Relaxed structures from a DFT study of interstitial Au in BaTiO3 (R3m)

They can include metastable forms and reference structures, such as a clean host or a free molecule. Learned potentials proposed many of the starting structures, and made any amorphous part.

A periodic cell (AuBa26O78Ti26, charge +2, atomic moments summing to 0.9 μB), relaxed in r2SCAN with forces of up to 0.10 eV/Å left:
131
Lattice="-2.8399 11.4772 -4.6628 -8.5196 -1.6396 -9.3255 -5.6797 6.5584 9.3255" pbc="T T T"
O -9.945 9.01 -11.551
O -9.927 4.089 -11.532
Ti -11.301 9.836 -10.573
Ba -8.513 8.175 -9.322
O -8.521 3.203 -9.212
O -9.916 5.681 -9.21
O -11.23 8.127 -9.168
O -9.904 10.648 -9.218
O -7.122 10.649 -9.204
O -12.765 10.755 -9.163
O -14.228 13.11 -9.212
Ti -8.543 1.6 -8.223
Ti -11.282 6.457 -8.197
Ti -8.505 11.458 -8.23
Ba -8.509 4.861 -6.973
Ba -5.687 9.815 -6.977
O -8.504 -0.048 -6.883
O -9.966 2.425 -6.88
O -7.059 2.442 -6.877
O -11.337 4.863 -6.88
O -5.669 4.854 -6.886
O -9.885 7.33 -6.885
O -7.097 7.356 -6.909
Ba -11.311 9.848 -6.925
O -8.514 9.761 -6.893
O -12.778 12.327 -6.858
O -9.984 12.282 -6.859
O -12.78 7.385 -6.775
Ti -8.511 8.161 -5.952
Ti -11.359 3.209 -5.89
Ti -5.713 3.261 -5.873
Ti -11.382 13.089 -5.885
Ba -11.422 6.486 -4.672
Ba -8.515 1.586 -4.635
O -9.923 4.029 -4.557
O -7.106 4.036 -4.56
O -8.529 6.39 -4.62
Ba -5.706 6.521 -4.627
O -10.067 9.031 -4.624
Ba -8.549 11.428 -4.628
Ba -2.882 11.432 -4.627
Ba -14.244 11.475 -4.635
O -5.673 1.583 -4.545
O -4.251 4.086 -4.54
O -12.821 9.035 -4.504
O -7.113 8.977 -4.538
O -4.306 9.003 -4.549
O -5.7 11.406 -4.539
O -11.406 11.456 -4.541
O -15.621 13.931 -4.539
O -12.822 13.945 -4.542
O -9.924 13.939 -4.532
Ti -8.54 4.784 -3.58
Ti -2.871 4.892 -3.556
Ti -5.7 9.799 -3.587
Ti -11.47 9.852 -3.562
Ti -14.23 14.723 -3.566
Ba -8.967 7.906 -2.666
Ba -5.688 3.212 -2.302
Ba -11.388 3.251 -2.299
Ba -14.243 8.169 -2.286
Ba -2.864 8.18 -2.282
O -7.128 10.72 -2.253
Ba -11.403 13.11 -2.315
Ba -5.681 13.064 -2.276
O -4.265 0.792 -2.201
O -8.515 3.239 -2.226
O -2.871 3.217 -2.193
O -12.829 5.695 -2.194
O -10.059 5.654 -2.217
O -7.083 5.728 -2.212
O -4.295 5.711 -2.202
O -11.468 8.107 -2.207
O -5.631 8.129 -2.24
O -9.924 10.647 -2.21
O -12.803 10.653 -2.217
O -4.213 10.655 -2.163
O -14.213 13.065 -2.211
O -8.554 13.09 -2.208
O -12.751 15.584 -2.211
Ti -2.86 1.604 -1.222
Ti -5.687 6.4 -1.18
Ti -11.477 6.474 -1.199
Ti -14.233 11.447 -1.233
Ti -8.643 11.519 -1.185
Au -7.168 8.979 -1.028
Ba -8.556 4.884 0.017
Ba -2.843 4.866 0.035
Ba -11.392 9.789 0.017
Ba -8.531 14.75 0.033
O -4.307 2.433 0.142
O -1.412 2.432 0.13
O -11.394 4.877 0.123
O -5.672 4.88 0.095
O -12.817 7.334 0.124
O -9.906 7.376 0.131
O -4.194 7.39 0.147
O -12.732 12.289 0.12
O -9.946 12.302 0.089
O -7.046 12.304 0.141
O -11.355 14.718 0.099
O -7.112 7.257 0.21
O -8.634 9.869 0.209
Ba -5.21 10.065 0.398
Ti -5.69 3.223 1.119
Ti -11.389 13.095 1.116
Ti -5.711 13.157 1.136
Ti -8.641 8.105 1.265
O -7.134 4.115 2.447
O -4.243 4.087 2.447
Ba -11.377 6.523 2.369
Ba -5.666 6.548 2.373
Ba -8.512 11.462 2.372
O -9.928 13.921 2.447
O -8.552 16.343 2.446
O -8.543 6.553 2.45
O -9.944 8.973 2.456
O -7.059 9.033 2.468
O -5.674 11.472 2.522
O -7.138 13.943 2.453
Ti -8.556 14.727 3.438
Ti -8.522 4.859 3.459
Ti -5.715 9.813 3.52
Ba -8.528 8.174 4.721
O -7.096 5.734 4.778
O -4.307 5.74 4.784
O -5.705 8.164 4.809
O -7.151 10.648 4.806
O -8.547 13.07 4.792
Ti -5.705 6.519 5.776
O -7.16 7.358 7.124

A periodic cell (AuBa26O78Ti26, charge +4, atomic moments summing to 0.9 μB), relaxed in r2SCAN with forces of up to 0.14 eV/Å left:
131
Lattice="-2.8399 11.4772 -4.6628 -8.5196 -1.6396 -9.3255 -5.6797 6.5584 9.3255" pbc="T T T"
O -9.894 4.127 -11.543
O -9.985 9.035 -11.545
Ti -11.306 9.884 -10.527
Ba -8.528 -1.589 -9.311
Ba -8.52 8.235 -9.296
O -8.515 3.275 -9.216
O -9.951 5.773 -9.217
O -11.367 8.187 -9.215
O -12.832 10.675 -9.226
O -9.979 10.68 -9.237
O -14.221 13.102 -9.203
Ti -8.597 11.549 -8.252
Ti -8.513 1.682 -8.233
Ti -11.362 6.584 -8.226
Ba -5.683 10.37 -7.333
Ba -11.406 9.875 -6.982
O -8.54 -0.037 -6.886
O -9.965 2.505 -6.878
O -7.095 2.452 -6.914
O -11.359 4.922 -6.875
Ba -8.514 4.938 -6.949
O -12.793 7.427 -6.881
O -9.907 7.412 -6.889
O -7.084 7.392 -6.873
O -8.518 9.829 -6.895
O -12.769 12.321 -6.876
O -9.975 12.314 -6.908
O -5.69 4.862 -6.85
Ti -5.704 3.226 -5.931
Ti -11.358 3.315 -5.895
Ti -11.376 13.129 -5.897
Ti -8.683 8.304 -5.836
Au -5.682 8.229 -5.722
Ba -8.56 1.658 -4.651
Ba -8.51 11.528 -4.651
O -4.365 -0.742 -4.642
O -5.73 1.627 -4.579
Ba -11.364 6.59 -4.645
O -9.917 9.039 -4.577
O -7.091 9.018 -4.556
Ba -14.194 11.492 -4.633
O -15.64 13.946 -4.571
O -9.911 13.962 -4.551
O -7.204 4.015 -4.523
O -4.163 4.017 -4.512
O -9.967 4.117 -4.545
O -8.515 6.498 -4.529
O -4.282 9.018 -4.544
O -12.72 9.072 -4.546
O -11.343 11.465 -4.55
O -5.683 11.457 -4.535
O -12.828 13.953 -4.546
Ba -5.676 6.004 -4.239
Ti -8.604 4.905 -3.543
Ti -2.76 4.914 -3.534
Ti -11.409 9.897 -3.519
Ti -14.153 14.799 -3.531
Ti -5.68 10.035 -3.346
Ba -11.349 3.302 -2.308
Ba -14.176 8.23 -2.302
Ba -8.507 8.185 -2.297
Ba -2.857 8.19 -2.291
Ba -11.363 13.143 -2.331
Ba -5.678 13.196 -2.283
O -12.784 15.589 -2.256
O -4.262 0.953 -2.234
Ba -5.692 3.246 -2.249
O -8.554 3.25 -2.2
O -2.811 3.33 -2.185
O -9.982 5.746 -2.223
O -12.759 5.77 -2.241
O -11.347 8.182 -2.234
O -5.689 8.156 -2.188
O -12.768 10.692 -2.232
O -9.892 10.689 -2.217
O -7.096 10.67 -2.244
O -4.276 10.658 -2.248
O -14.204 13.103 -2.218
O -8.516 13.098 -2.201
O -7.095 5.735 -2.122
O -4.271 5.745 -2.116
Ti -2.821 1.777 -1.192
Ti -11.358 6.587 -1.234
Ti -14.219 11.514 -1.224
Ti -8.564 11.525 -1.184
Ti -5.683 6.594 -1.133
Ba -8.519 4.936 0.013
Ba -11.368 9.843 0.015
Ba -8.529 14.814 0.044
O -4.271 2.508 0.128
O -1.42 2.505 0.123
O -11.378 4.884 0.109
Ba -2.84 4.971 0.051
O -12.816 7.405 0.091
O -9.923 7.404 0.088
O -7.115 7.415 0.139
O -4.246 7.418 0.142
O -8.524 9.828 0.108
Ba -5.687 9.859 0.064
O -12.759 12.333 0.115
O -9.951 12.321 0.104
O -7.099 12.318 0.111
O -11.366 14.756 0.109
O -5.685 4.91 0.167
Ti -11.373 13.127 1.038
Ti -5.679 3.312 1.121
Ti -8.536 8.213 1.091
Ti -5.686 13.116 1.089
Ba -11.368 6.568 2.324
O -7.144 4.112 2.433
O -8.532 6.541 2.407
Ba -5.679 6.588 2.371
O -9.972 9.012 2.42
O -7.08 9.065 2.45
Ba -8.544 11.496 2.388
O -5.694 11.482 2.447
O -7.147 13.961 2.442
O -8.534 16.386 2.446
O -4.257 4.136 2.465
O -9.958 13.948 2.46
Ti -8.517 4.95 3.371
Ti -5.679 9.856 3.425
Ti -8.364 14.842 3.498
Ba -8.516 8.27 4.638
O -7.027 5.829 4.68
O -4.264 5.792 4.779
O -5.645 8.225 4.763
O -7.076 10.683 4.79
O -8.532 13.069 4.798
Ti -5.606 6.635 5.744
O -7.104 7.512 7.108

A periodic cell (AuBa12O36Ti12, charge +1), relaxed in r2SCAN with forces of up to 0.37 eV/Å left:
61
Lattice="-5.6797 6.5584 -4.6628 2.8399 8.198 4.6628 5.6797 6.5584 -4.6628" pbc="T T T"
Ba 0.006 13.109 -9.314
O -2.891 9.819 -6.852
O 2.842 9.824 -6.905
O 1.263 12.217 -6.915
O 1.402 17.213 -6.903
Ti -0.23 12.697 -5.879
Au 1.087 14.608 -5.454
Ba 2.897 11.453 -4.667
O -2.88 6.51 -4.566
Ba -0.01 6.563 -4.62
O 2.809 6.588 -4.565
O -1.343 9.05 -4.622
O 1.433 9.072 -4.58
O 4.275 9.05 -4.598
O -0.078 11.431 -4.607
O 4.312 14.013 -4.567
O 2.805 16.364 -4.575
O 1.737 13.589 -3.934
Ti 0.103 9.757 -3.506
Ti 5.706 9.804 -3.53
Ti 3.036 14.806 -3.445
Ba -2.523 8.181 -2.562
O 5.555 8.261 -2.401
Ba -0.035 3.287 -2.292
O 4.104 5.678 -2.289
Ba 2.852 8.234 -2.282
O 0.072 8.261 -2.281
O 1.411 10.74 -2.299
Ba 5.718 13.116 -2.3
Ba 2.818 17.941 -2.346
O -1.397 5.779 -2.224
O 1.38 5.791 -2.223
O -1.473 10.682 -2.232
O 4.201 10.721 -2.217
O -2.864 13.077 -2.222
Ba -0.073 13.119 -2.24
O -1.43 15.574 -2.247
O 1.378 15.626 -2.215
O 4.291 15.612 -2.21
O 3.013 13.154 -2.042
Ti -2.853 11.432 -1.226
Ti 2.822 11.548 -1.24
Ti 0.001 16.384 -1.247
Ti 5.749 16.415 -1.196
Ti 0.024 6.482 -1.148
Ba 0.034 9.849 0.008
O 1.388 2.494 0.094
Ba 2.773 4.867 0.058
O -0.006 4.958 0.067
O 4.192 7.315 0.06
O 1.427 7.385 0.102
O 2.792 9.795 0.111
O -1.435 12.274 0.109
O 1.349 12.306 0.1
O 6.998 12.349 0.105
Ba 5.425 10.164 0.19
O 4.185 12.37 0.176
Ti 2.845 8.162 1.094
Ti -0.043 13.064 1.107
Ti 5.617 13.197 1.092
O 1.383 9.031 2.443

A periodic cell (AuBa12O36Ti12, charge +2, atomic moments summing to 0.9 μB), relaxed in r2SCAN with forces of up to 0.11 eV/Å left:
61
Lattice="-5.6797 6.5584 -4.6628 2.8399 8.198 4.6628 5.6797 6.5584 -4.6628" pbc="T T T"
O 1.373 12.327 -6.94
Ti 0.109 13.149 -5.878
Au -1.376 10.684 -5.778
Ba 2.832 11.423 -4.689
O 2.861 16.381 -4.723
O -2.834 6.572 -4.642
O 2.842 6.554 -4.615
O -1.423 8.949 -4.555
O 1.371 9.048 -4.609
O 4.24 8.992 -4.574
O 0.096 11.568 -4.551
O 1.419 13.967 -4.648
O 4.2 13.955 -4.65
Ba 0.022 16.398 -4.649
O 1.404 18.884 -4.558
Ti 2.866 14.603 -3.55
Ti 0.101 9.748 -3.455
Ti 5.622 9.728 -3.529
Ba 3.29 17.766 -2.677
Ba -2.845 8.221 -2.361
Ba -0.018 13.088 -2.352
O -2.732 3.26 -2.297
Ba 0.028 3.286 -2.319
O 2.759 3.271 -2.306
O -1.438 5.79 -2.331
O 4.254 5.87 -2.329
O -0.018 8.241 -2.299
Ba 2.828 8.155 -2.283
O 5.667 8.224 -2.27
O -1.489 10.711 -2.329
O 1.415 10.651 -2.271
O 4.202 10.672 -2.267
O 2.819 13.13 -2.347
Ba 5.631 13.119 -2.308
O 4.352 15.51 -2.298
O -1.394 15.609 -2.261
O 1.4 15.616 -2.293
O 1.34 5.791 -2.239
O 7.052 10.702 -2.21
Ti -0.075 6.499 -1.25
Ti -2.819 11.388 -1.223
Ti 2.874 11.388 -1.193
Ti 0.018 16.278 -1.238
Ti 5.787 16.335 -1.221
O -0.149 4.963 0.025
Ba 0.054 9.802 -0.028
O -1.321 12.332 -0.012
O 4.282 12.339 0.028
O 1.435 12.358 0.027
Ba -2.806 14.704 0.011
Ba 2.876 14.767 -0.043
O 1.335 2.524 0.097
O 4.197 7.426 0.08
O 1.39 7.5 0.092
O 2.843 9.909 0.051
Ba 2.354 5.155 0.332
Ti 0.101 13.108 1.046
Ti 5.688 13.11 1.034
Ti 2.868 8.178 1.142
O 2.808 6.631 2.407
O 1.445 9.057 2.428

A periodic cell (AuBa12O36Ti12, charge +4, net moment 1 μB), relaxed in HSE06 with forces of up to 0.12 eV/Å left:
61
Lattice="-5.6797 6.5584 -4.6628 2.8399 8.198 4.6628 5.6797 6.5584 -4.6628" pbc="T T T"
O 2.851 9.858 -6.953
O 1.405 12.23 -6.959
O -2.829 9.768 -6.86
O -1.432 12.216 -6.937
O -0.015 14.584 -6.83
Ti 0.047 13.021 -5.963
Ba 2.859 11.479 -4.665
O 2.858 6.554 -4.57
O -1.431 9.024 -4.626
O 1.386 9.046 -4.613
O 4.263 9.06 -4.593
O -0.019 11.392 -4.595
O 1.491 13.802 -4.558
O 1.39 18.846 -4.573
O -2.847 6.51 -4.543
O -4.301 9.026 -4.519
O -1.51 13.842 -4.537
O 2.781 16.275 -4.537
Ba 0.008 15.807 -4.297
Ti 0.009 9.811 -3.687
Ti 5.673 9.876 -3.704
Ti 2.857 14.727 -3.63
Ti 2.837 5.171 -3.448
Ba 5.69 13.586 -2.707
Ba 2.82 17.962 -2.382
O -1.391 5.736 -2.316
O 1.429 5.754 -2.318
O -0.019 8.144 -2.312
Ba -2.885 8.23 -2.315
Ba 2.867 8.271 -2.327
O 1.459 10.67 -2.256
Ba -0.008 13.032 -2.337
O 4.305 15.656 -2.272
O -1.502 10.681 -2.242
O 4.291 10.65 -2.211
O 7.057 10.673 -2.217
O 2.901 13.045 -2.226
O -2.876 13.085 -2.229
O 1.392 15.495 -2.164
O -1.353 15.621 -2.155
Ti -0.067 6.601 -1.37
Ti 5.692 16.497 -1.299
Ti 2.685 11.536 -1.227
Ti -2.717 11.576 -1.245
Au 5.674 11.485 -1.058
Ti 0.041 16.203 -1.077
Ba -0.019 9.875 -0.084
Ba 2.884 14.751 -0.054
O 0.011 4.891 0.044
Ba 2.812 4.936 0.031
O -1.454 7.401 -0.037
O 1.467 7.449 -0.021
O -1.41 12.29 0.049
O 1.405 12.285 0.037
O 2.887 9.779 0.091
O 4.316 12.269 0.146
Ti 2.804 8.203 0.996
Ti -0.017 13.102 1.135
Ba 2.861 11.457 2.309
O 1.392 9.118 2.398
Ba 2.817 8.231 4.629

A periodic cell (AuBa12O36Ti12, charge +3), relaxed in HSE06 with forces of up to 0.19 eV/Å left:
61
Lattice="-5.6797 6.5584 -4.6628 2.8399 8.198 4.6628 5.6797 6.5584 -4.6628" pbc="T T T"
Ba 0.065 9.848 -6.99
O 1.409 17.19 -6.957
O -2.721 9.787 -6.942
O 2.849 9.856 -6.88
O 1.313 12.355 -6.876
Ti -0.09 13.058 -5.972
Ba -2.842 11.421 -4.715
Ba 0.068 16.364 -4.703
O -2.802 6.52 -4.584
O 2.878 6.573 -4.635
O -1.441 8.984 -4.566
O 4.261 9.031 -4.624
O -0.15 11.47 -4.602
O 2.845 16.43 -4.572
O 1.441 18.91 -4.612
O 1.31 9.084 -4.539
O 4.187 13.995 -4.548
O 1.406 14.091 -4.535
Ba 2.325 11.785 -4.324
Ti -0.056 9.761 -3.599
Ti 2.883 14.851 -3.62
Ti 5.86 9.726 -3.421
Ba 2.843 8.262 -2.397
Ba 5.653 13.06 -2.389
O 1.374 5.782 -2.261
O 4.253 5.784 -2.314
Ba -2.811 8.122 -2.291
O -0.026 8.171 -2.255
O 5.642 8.214 -2.307
O 4.192 10.685 -2.262
O -2.836 13.05 -2.289
Ba -0.022 13.133 -2.335
O -1.319 15.503 -2.288
O -1.44 5.722 -2.209
O -1.485 10.655 -2.236
O 1.407 10.687 -2.193
O 2.826 13.083 -2.169
O 1.459 15.599 -2.196
O 4.3 15.612 -2.247
Ti -2.761 11.481 -1.279
Ti 2.864 11.458 -1.285
Ti 5.717 16.191 -1.256
Ti 0.175 6.641 -1.236
Ti 0.153 16.338 -1.247
Au -1.408 4.089 -1.094
Ba -2.774 14.759 -0.07
O 1.417 7.34 0.036
O 4.203 7.36 0.032
O 2.86 9.707 0.039
Ba 0.045 9.839 -0.006
O -1.372 12.311 0.047
O 4.398 12.329 0.037
Ba 2.892 14.696 0.01
O 1.374 2.469 0.095
O -0.021 4.898 0.053
O 1.412 12.302 0.137
Ti 2.914 8.118 1.029
Ti 0.034 13.099 0.988
Ti 5.805 13.081 1.014
Ba 3.316 11.206 1.987
O 1.385 9.013 2.388

A periodic cell (AuBa12O36Ti12, charge +2, net moment 1 μB), relaxed in HSE06 with forces of up to 0.13 eV/Å left:
61
Lattice="-5.6797 6.5584 -4.6628 2.8399 8.198 4.6628 5.6797 6.5584 -4.6628" pbc="T T T"
Ba -0.04 9.833 -6.989
O 1.437 12.376 -6.954
O -2.764 9.825 -6.946
O 2.741 9.783 -6.933
O -1.316 12.358 -6.868
O 0.014 14.805 -6.939
O 1.501 17.283 -6.883
Ti 0.061 13.061 -5.946
Ba 2.857 11.432 -4.732
O 2.837 6.527 -4.622
O -2.863 6.579 -4.628
O 1.432 8.974 -4.583
O 4.324 9.039 -4.566
O 0.145 11.489 -4.61
O -1.401 14.027 -4.564
O 1.492 13.997 -4.606
O 4.256 13.994 -4.646
O 2.837 16.439 -4.581
O -4.259 8.988 -4.509
O -1.31 9.08 -4.541
Ba -2.342 11.653 -4.28
Ti 0.106 9.72 -3.597
Ti 2.826 14.642 -3.575
Ti 5.577 9.712 -3.489
Ba -2.835 8.238 -2.366
Ba 5.713 13.08 -2.383
O -1.372 5.791 -2.269
O 1.399 5.845 -2.348
Ba 2.852 8.114 -2.302
O 0.016 8.206 -2.264
O 1.489 10.664 -2.313
O 4.261 10.664 -2.3
Ba 0.054 13.105 -2.331
O 2.853 13.114 -2.343
O 1.371 15.58 -2.256
O 4.239 15.565 -2.257
O -1.415 10.726 -2.136
Ti -0.108 6.598 -1.266
Ti 2.845 11.364 -1.335
Ti -0.014 16.29 -1.279
Ti 5.567 16.317 -1.305
Au 1.377 4.127 -1.119
Ti -2.877 11.35 -1.125
Ba -0.045 9.813 -0.059
O 2.823 9.856 -0.071
Ba 5.653 9.821 0.008
O 4.289 12.317 0.049
O 1.28 12.366 -0.012
Ba 2.811 14.689 -0.033
O -0.089 4.991 0.107
O 1.497 7.392 0.06
O 7.071 12.344 0.067
O -1.455 12.389 0.1
Ti -0.113 13.149 1.006
Ti 5.649 13.104 0.966
Ti 2.82 8.088 1.091
Ba 2.391 11.254 1.939
O 2.868 6.673 2.366
O 1.309 9.019 2.374
O 4.285 9.117 2.409
Ba 2.79 8.206 4.595

A periodic cell (AuBa12O36Ti12, charge +1), relaxed in HSE06:
61
Lattice="-5.6797 6.5584 -4.6628 2.8399 8.198 4.6628 5.6797 6.5584 -4.6628" pbc="T T T"
Ba 0.041 13.106 -9.233
O 2.874 9.816 -6.916
O 0.081 14.939 -6.879
O 1.442 12.304 -6.817
Au -1.92 11.133 -6.629
Ti 3.037 8.249 -5.851
Ti -2.778 8.154 -5.757
Ti 0.192 13.033 -5.674
Ba -0.098 6.606 -4.684
O -2.912 6.555 -4.554
O 4.215 8.975 -4.627
O -1.466 9.058 -4.591
O 1.346 9.071 -4.566
Ba 2.903 11.449 -4.629
O -0.041 11.536 -4.576
O 1.391 14.012 -4.572
O 4.166 13.976 -4.636
Ba 0.009 16.384 -4.587
O 2.743 16.486 -4.586
Ba -2.991 11.554 -4.162
Ti -2.718 4.976 -3.462
Ti 0.039 9.739 -3.498
Ti 2.917 14.623 -3.45
Ti 5.777 9.738 -3.344
Ba 5.665 13.132 -2.453
O 1.312 5.802 -2.437
O 2.772 13.144 -2.357
O 4.223 15.516 -2.355
Ba 0.012 3.295 -2.276
O -1.473 5.747 -2.347
O 4.517 6.331 -2.276
Ba 2.832 8.209 -2.253
O -0.062 8.288 -2.338
O 1.354 10.688 -2.277
O 4.137 10.69 -2.302
Ba 3.187 17.797 -2.313
Ba -2.814 8.21 -2.245
O -1.556 10.741 -2.154
O 6.975 10.738 -2.245
Ba -0.01 13.094 -2.25
O 1.331 15.589 -2.166
Ti 0.123 6.497 -1.161
Ti 2.794 11.322 -1.223
Ti -2.796 11.433 -0.972
O -0.033 5.016 -0.068
O 1.339 7.373 -0.059
O 4.076 12.356 -0.096
O 5.558 14.827 -0.076
Ba 0.02 9.807 0.013
O 2.793 9.918 0.012
O 6.87 12.398 -0.024
O -1.553 12.316 0.106
O 1.291 12.343 0.064
O 1.358 2.514 0.157
O 4.192 7.453 0.19
Ti 5.396 13.233 0.681
Ti 2.982 8.184 1.312
O 2.748 6.688 2.415
O 1.373 9.074 2.379
O 5.429 11.212 2.393
O 4.185 8.998 2.451

A periodic cell (AuBa12O36Ti12, charge +4, net moment 1 μB), relaxed in DD-RSH-CAM:
61
Lattice="-5.6797 6.5584 -4.6628 2.8399 8.198 4.6628 5.6797 6.5584 -4.6628" pbc="T T T"
O 1.401 12.239 -6.958
O 2.845 9.846 -6.944
O -1.429 12.212 -6.94
O -0.011 14.573 -6.813
Ti 0.037 13.015 -5.964
Ti -2.668 8.25 -5.727
Ba 5.625 6.606 -4.659
Ba 2.873 11.501 -4.685
O -2.885 6.48 -4.573
O -1.398 8.99 -4.575
O 1.401 9.051 -4.594
O 4.28 9.061 -4.593
O -0.003 11.379 -4.583
O 1.375 18.834 -4.574
O 2.848 6.51 -4.531
O -4.288 9.021 -4.52
O -1.518 13.826 -4.54
O 1.493 13.822 -4.545
O 2.78 16.282 -4.545
Ba -0.003 15.813 -4.283
Ti 5.678 9.884 -3.711
Ti 0.089 9.834 -3.637
Ti 2.848 14.76 -3.624
Ti 2.822 5.13 -3.439
Ba 5.662 13.589 -2.695
Ba 2.829 17.99 -2.389
O 1.421 5.724 -2.314
O -1.393 5.751 -2.334
O 0.003 8.145 -2.305
Ba -2.888 8.241 -2.302
Ba 2.889 8.257 -2.33
O 1.458 10.659 -2.261
Ba 0.025 13.042 -2.334
O 4.294 15.657 -2.271
O 4.301 10.65 -2.219
O -1.502 10.706 -2.236
O 7.067 10.691 -2.216
O 2.887 13.028 -2.235
O -2.866 13.12 -2.234
O -1.45 15.517 -2.16
O 1.407 15.503 -2.168
O -0.058 17.812 -2.184
Ti -0.062 6.612 -1.371
Ti 5.693 16.522 -1.319
Ti -2.706 11.599 -1.245
Ti 2.702 11.557 -1.223
Au 5.675 11.479 -1.068
Ba -0.018 9.891 -0.071
Ba 2.89 14.757 -0.058
O 0.008 4.877 0.039
Ba 2.828 4.911 0.004
O -1.453 7.409 -0.038
O 1.44 7.411 -0.04
O -1.426 12.291 0.036
O 1.416 12.278 0.012
O 2.901 9.739 0.133
O 4.292 12.274 0.089
Ti 2.771 8.138 0.972
Ti -0.023 13.18 1.091
Ba 2.845 11.478 2.29
O 1.364 9.108 2.401

A periodic cell (AuBa12O36Ti12, charge +3), relaxed in DD-RSH-CAM with forces of up to 0.29 eV/Å left:
61
Lattice="-5.6797 6.5584 -4.6628 2.8399 8.198 4.6628 5.6797 6.5584 -4.6628" pbc="T T T"
Ba 0.063 9.851 -6.996
O 1.409 17.188 -6.955
O -2.721 9.775 -6.935
O 2.86 9.852 -6.878
O 1.294 12.362 -6.865
Ti -0.114 13.068 -5.986
Ba -2.843 11.419 -4.716
Ba 0.075 16.36 -4.702
O -2.791 6.513 -4.579
O 2.881 6.573 -4.644
O -1.444 8.982 -4.569
O 4.263 9.029 -4.626
O -0.151 11.462 -4.603
O 2.853 16.435 -4.575
O 1.442 18.912 -4.613
O 1.29 9.089 -4.532
O 4.183 14.007 -4.543
O 1.424 14.097 -4.526
Ba 2.325 11.786 -4.33
Ti -0.075 9.764 -3.604
Ti 2.881 14.868 -3.619
Ti 5.858 9.726 -3.413
Ba 2.837 8.27 -2.403
Ba 5.649 13.054 -2.389
O 1.365 5.794 -2.256
O 4.244 5.781 -2.321
Ba -2.816 8.124 -2.294
O -0.032 8.167 -2.254
O 5.637 8.213 -2.304
O -2.834 13.046 -2.289
Ba -0.029 13.138 -2.335
O -1.306 15.511 -2.281
O 4.31 15.618 -2.252
O -1.439 5.715 -2.202
O -1.49 10.656 -2.235
O 1.418 10.691 -2.189
O 4.193 10.681 -2.247
O 2.833 13.07 -2.165
O 1.468 15.602 -2.194
Ti -2.766 11.479 -1.283
Ti 2.86 11.458 -1.29
Ti 5.727 16.187 -1.265
Ti 0.16 16.338 -1.256
Ti 0.17 6.645 -1.239
Au -1.402 4.082 -1.087
Ba -2.762 14.756 -0.076
O 1.416 7.34 0.033
O 4.202 7.355 0.03
Ba 0.044 9.838 -0.021
O -1.361 12.31 0.049
Ba 2.897 14.7 -0.001
O 1.366 2.471 0.115
O -0.021 4.892 0.057
O 2.859 9.696 0.052
O 1.414 12.3 0.138
O 4.405 12.334 0.051
Ti 2.903 8.103 1.014
Ti 0.043 13.096 0.978
Ti 5.813 13.094 1
Ba 3.316 11.207 1.999
O 1.384 9.007 2.385

A periodic cell (AuBa12O36Ti12, charge +2, net moment 1 μB), relaxed in DD-RSH-CAM with forces of up to 0.12 eV/Å left:
61
Lattice="-5.6797 6.5584 -4.6628 2.8399 8.198 4.6628 5.6797 6.5584 -4.6628" pbc="T T T"
O -2.775 9.821 -6.954
Ba -0.049 9.838 -6.985
O 2.73 9.754 -6.913
O 1.441 12.375 -6.947
O 0.028 14.798 -6.937
O 1.505 17.284 -6.871
O -1.294 12.364 -6.849
Ti 0.074 13.076 -5.943
Ba 2.868 11.429 -4.744
O 2.831 6.51 -4.623
O -2.887 6.584 -4.632
O 1.437 8.957 -4.586
O 4.343 9.043 -4.552
O 0.153 11.466 -4.597
O 1.496 13.992 -4.602
O 4.251 13.994 -4.64
O 2.831 16.437 -4.575
O -4.256 8.996 -4.508
O -1.293 9.086 -4.529
Ba -2.339 11.643 -4.273
Ti 0.134 9.722 -3.607
Ti 2.844 14.622 -3.57
Ti 5.589 9.711 -3.487
O 1.391 5.841 -2.356
Ba -2.819 8.241 -2.367
O 2.854 13.112 -2.352
Ba 5.726 13.078 -2.395
O -1.368 5.803 -2.266
Ba 2.861 8.1 -2.305
O 0.023 8.202 -2.259
O 1.497 10.659 -2.322
O 4.27 10.662 -2.308
Ba 0.063 13.099 -2.335
O 4.228 15.554 -2.265
O 1.349 15.584 -2.244
O -1.431 10.743 -2.107
Ti -0.098 6.604 -1.274
Ti 2.867 11.342 -1.344
Ti -0.031 16.291 -1.288
Ti 5.554 16.313 -1.318
Au 1.385 4.13 -1.122
Ti -2.877 11.327 -1.091
Ba -0.038 9.816 -0.065
O 2.829 9.891 -0.091
Ba 5.659 9.808 0.01
O 4.285 12.316 0.033
O 1.246 12.385 0.009
Ba 2.798 14.691 -0.04
O -0.077 4.99 0.098
O 1.497 7.407 0.051
O 4.274 7.471 0.099
O 7.059 12.343 0.07
O -1.476 12.4 0.108
Ti 5.632 13.096 0.951
Ti -0.132 13.175 0.995
Ti 2.822 8.077 1.102
Ba 2.377 11.266 1.939
O 2.862 6.705 2.344
O 1.301 9.026 2.373
O 4.274 9.127 2.402
Ba 2.772 8.209 4.592
